Simulation summary

HSE06+D3 gives HgBeBr4 (space group P-42c) a theoretical min. direct gap of 3.18 eV, a crystal density of 5.08 g cm⁻³ and an E_hull (compound itself excluded from the hull) of 8 meV atom⁻¹.

r2SCAN meta-GGA predicts that Cs2LaCuBr6 (space group Fm-3m) has a theoretical min. direct gap of 2.46 eV.

HSE06 hybrid DFT gives HgTh2N2S2 (space group P42/nmc) a cell volume per atom of 21 A^3/atom.

r2SCAN meta-GGA predicts that SrAl4 (space group I4/mmm) has a flat-surface absorptance averaged over the solar spectrum of 40 %, a localized surface plasmon resonance quality factor −ε1/ε2 at 633 nm of 0.00, a reflectivity R(λ = 633 nm) of 59 % and a daylight transmittance at a film thickness of 10 nm of 13 %.

r2SCAN+rVV10 gives Li2HgSnTe4 (space group I-42m) a magnetization M of 0.0 Bohr magnetons per atom.

r2SCAN meta-GGA predicts that Rh3PbSn2 (space group P6/mmm) has a crystal density of 10.50 g cm⁻³, an E_hull (compound itself excluded from the hull) of -23 meV atom⁻¹, a cohesive energy Ec of 4.67 eV/atom and a density of states at the Fermi level of 0.28 per eV per atom.

Boltzmann equation in r2SCAN predicts that double perovskite La2MgGeO6 (temperature: 300, grain: 20) has a r2SCAN BTE lattice thermal conductivity at 300 K, averaged over x, y and z of 3.02 W/(m K), a lattice thermal conductivity along the least conductive direction at 300 K (BTE, r2SCAN) of 2.71 W/(m K), a κph anisotropy ratio (max/min, 300 K, r2SCAN-BTE) of 1.34, an average phonon broadening relative to mode frequency at 300 K from the BTE with the r2SCAN functional of 2.9 %, a wave-like tunneling fraction of the lattice thermal conductivity at 300 K from the Boltzmann transport equation with r2SCAN of 13 % and a lattice contribution to the thermal conductivity κ_lat (300 K, 20 nm grains, r2SCAN) of 2.2 W/(m K).

r2SCAN+D4 gives AlPBr4Cl4 (space group P-43m) a cell volume per atom of 35 A^3/atom.

r2SCAN meta-GGA predicts that ScNiP (space group Pnma) has a crystal density of 5.39 g cm⁻³, an E_hull (compound itself excluded from the hull) of -68 meV atom⁻¹, a cohesive energy Ec of 5.30 eV/atom and a density of states at the Fermi level of 0.05 per eV per atom.

r2SCAN meta-GGA gives BaIn4 (space group I4/mmm) a spectral width of the hyperbolic region of 0.17 eV, a C* of 4, a lightness in CIE L*a*b* colour space of 82, a color coordinate a* of -1, a b* value of -4 and a minimum principal-axis plasma energy ħω_p,min of 2.54 eV.

r2SCAN+rVV10 predicts that SbSeBr (space group P3m1) has a maximum eigenvalue of the hole effective-mass tensor of 1.00 m₀, a valence-band DOS effective mass of 2.00 m₀, a vertical energy spacing from the valence band edge to the next band below of 1.68 eV, a smallest separation ΔE_min to the next band for near-edge hole states of 1.53 eV and a mean valence-band hole mass parallel to the layers of 1.00 m₀.

HSE06 hybrid DFT gives LiHgO (space group C2/m) a theoretical min. direct gap of 2.12 eV.

r2SCAN, at 300 K with vibrations predicts that Ca2Ir3Al9 (space group Cmcm) has a vibrationally corrected r²SCAN volume at 300 K of 17.02 A^3/atom. In the lab, Ca2Ir3Al9 (Cmcm) shows a volume of 16.87 Å³/atom (293 K, diffraction).

r2SCAN meta-GGA predicts that rock-salt strontium monotelluride (space group Fm-3m) has a formation energy of -2.0 eV/atom.

r2SCAN meta-GGA predicts that Nb6C5 (space group P3112) has a crystal density of 7.62 g cm⁻³, an E_hull (compound itself excluded from the hull) of -21 meV atom⁻¹, a cohesive energy Ec of 7.67 eV/atom and a density of states at the Fermi level of 0.32 per eV per atom.

HSE06 hybrid DFT gives indium(I) tetrafluoroborate (space group P-43m) a theoretical E_gap of 5.4 eV.

r2SCAN meta-GGA gives nickel diphosphide (space group R-3) (remark: without LO-TO splitting) a maximum zone-center phonon frequency (no LO-TO splitting) of 447 cm-1.

r2SCAN meta-GGA predicts that Na6OS2 (space group R-3) has a theoretical E_gap of 1.5 eV.

r2SCAN meta-GGA predicts that Ta2Be2Ge (space group P4/mbm) has a magnetization M of 0.0 Bohr magnetons per atom.

r2SCAN+rVV10 predicts that Zr(SCN)2S (space group C2/m) has a min. optical phonon freq. of 40 cm-1, a highest zone-centre vibrational frequency including the LO shift of 2192 cm-1, a summed width of the hyperbolic frequency windows of 367 cm-1 and a frequency of the softest polar mode of 51 cm-1.

r2SCAN meta-GGA predicts that weberite-type Sm3NbO7 (space group C2221) (remark: 4f moments left out) has a magnetization M of 0.0 Bohr magnetons per atom.

r2SCAN+rVV10 predicts that RbNa2CuO2 (space group I4/mmm) has a crystal density of 3.80 g cm⁻³, an E_hull (compound itself excluded from the hull) of -17 meV atom⁻¹ and a cohesive energy Ec of 3.40 eV/atom.

r2SCAN meta-GGA gives ZnTiWO6 (space group R3) a crystal density of 6.31 g cm⁻³, an E_hull (compound itself excluded from the hull) of 94 meV atom⁻¹ and a cohesive energy Ec of 5.91 eV/atom.

r2SCAN+D4 gives SbS2F7 (space group P1) a crystal density of 3.10 g cm⁻³.